DFT results

Crystal, Space group, System, experiment, Functional, Remark, Result
Ge2As2Te5, P-3m1, at 0.5 GPa, -, DFT (PBE), doubtful: the gap is so narrow that the bands may be inverted, hole mass (harmonic mean over directions) 0.051 m_e
CoNiGeSi, P2₁/m, cell parameters taken from PtNiGeSi, -, DFT (PBE), -, density of states within about 0.2 eV of the Fermi level 0.435 states/eV per atom
Ti3Al5, Pmmm, -, -, DFT (PBEsol), -, longest distance from Al to its first shell of neighbours 2.925 Å
Hg2SSe, P3m1, on the lattice of Cd2SSe, -, PET-OMat-S (machine-learned potential), without LO-TO splitting, highest zone-center phonon 237 cm-1
Ti₄Ga₂CN, P-3m1, -, -, DFT (PBEsol), -, density of states within about 0.2 eV of the Fermi level 0.412 states/eV per atom
indium nitride, -, -, "C12 = 104 GPa (wurtzite, 300 K); InN (P63mc): C11 = 225 GPa (film, grazing-incidence inelastic x-ray scattering), C13 = 108 GPa (film, grazing-incidence inelastic x-ray scattering), C33 = 265 GPa (film, grazing-incidence inelastic x-ray scattering)", DFT (PBE), doubtful, shear modulus (Hill average) 51.57 GPa; Young's modulus (Hill average) 135.5 GPa; elastic constant C11 197.3 GPa; elastic constant C12 94.30 GPa; elastic constant C13 75.84 GPa; elastic constant C33 204.7 GPa
HfZr₂SiO₈, Amm2, cell parameters taken from HfZr₂GeO₈, -, DFT (r2SCAN), -, hole mass (harmonic mean over directions) 3.065 m_e
ordered Zr₀.₅Ti₀.₅O₂, P-4m2, pressurized to 20 GPa, "Zr0.5Ti0.5O2 (alloy, Pbcn) at ambient pressure: band gap = 3.65 eV (diffuse reflectance at room temperature)", hybrid DFT (HSE06), -, calculated smallest direct gap 4.074 eV
Au-Ga compound Au₅Ga, R32, "biaxial ε_∥ = +2%, (11-20) plane", -, DFT (PBEsol), -, "density of states within about 0.2 eV of the Fermi level 0.332 states/eV per atom; mean in-plane stress, positive in tension 1.514 GPa"
HfPtS₂Se₂, -, "two-dimensional (2D) nanosheet, +0.8% in-plane biaxial strain", -, DFT (r2SCAN), -, electron effective mass 0.39 m_e
cubic silver oxide, -, uniaxially strained by +0.8% along [110], "unstrained Ag2O (cubic, Pn-3m): density = 7.143 g/cm³ (289.8 K)", DFT (PBE), -, density 6.915 g/cm³; mean distance to the nearest neighbour 2.083 Å; shortest distance from O to its first shell of neighbours 2.082 Å; longest distance from O to its first shell of neighbours 2.084 Å; mean transverse strain -0.398 %
In2Ga2NAs3, Pm, +1% biaxial strain in the (100) plane, -, DFT (PBEsol), -, volume 22.1 Å³/atom
BeZnSTe, Cm, "+1.6% biaxial strain in the (001) plane, other dimensions held", -, DFT (r2SCAN), doubtful, hole mass (harmonic mean over directions) 0.347 m_e
thallium hexachlorostannate, Fm-3m, "biaxial ε_∥ = +0.8%, (110) plane", unstrained Tl2SnCl6 (Fm-3m): volume = 27.53 Å³/atom (diffraction), PET-MAD-S 1.6 (machine-learned potential), -, volume 28.3 Å³/atom
lead bismuth telluride PbBi₂Te₄, -, two-dimensional (2D) nanosheet, -, DFT (r2SCAN), -, ionization potential 5.65 eV
zinc-blende GaN, F-43m, -, electron mass = 0.15 m_e (zincblende), DFT (PBEsol), -, electron effective mass 0.16 m_e